PET-OMat-S (machine-learned potential) run on Al8 Eu1 La1 [Cmmm] finished: lowest zone-centre optic mode frequency (negative when imaginary) = 66.98 1/cm
rSCAN run on ZrNi2 [Fd-3m] finished: computed energy gap = 0.00 eV
DFT-PBEsol run on ordered Zr0.75Ti0.25S2 [P-43m] finished: volume per atom = 19.5 Å³/atom
DFT-PBE run on O4 P1 Ta1 [Cmcm] finished: density = 6.753 g/cc, mean distance to the closest neighbouring atom = 1.641 Å, unit cell dimension a = 5.882 Å, lattice parameter b = 8.348 Å, c-axis length = 5.527 Å, avg. NN distance at the Ta site (6 neighbors) = 2.153 Å
DFT-PBE run on Nb2 O9 Pb3 Zr1 [Pm] finished: formation enthalpy = -2.13 eV per atom
MS2 run on As1 Mn1 Pt1 [F-43m], no spin finished: volume per atom = 16.6 Å³/atom
DFT-PBEsol run on K1 La1 O6 Ti2 [Fm-3m] finished: formation enthalpy = -3.13 eV per atom
revPBE run on Al1 Mo3 Nb3 Pt1 [R3] finished: formation enthalpy = -0.26 eV per atom
DFT-PBEsol run on Li4GeO4 [P-1], -1% biaxial strain in the (001) plane finished: volume per atom = 9.7 Å³/atom [experiment: unstrained Li4GeO4 (Cmcm): volume = 9.60 Å³/atom (diffraction)]
DFT-PBEsol run on As1 In6 Sb5 [P3m1] finished: computed energy gap = 0.00 eV
SevenNet-0 (machine-learned potential) run on Al2 Cu1 Ni1 [P3m1] finished: formation enthalpy = -0.13 eV per atom
DFT-r2SCAN run on Ir1 O4 Ti1 [P21/c] finished: density of electronic states g(E) within roughly 0.4 eV on either side of the Fermi level = 0.364 states/eV per atom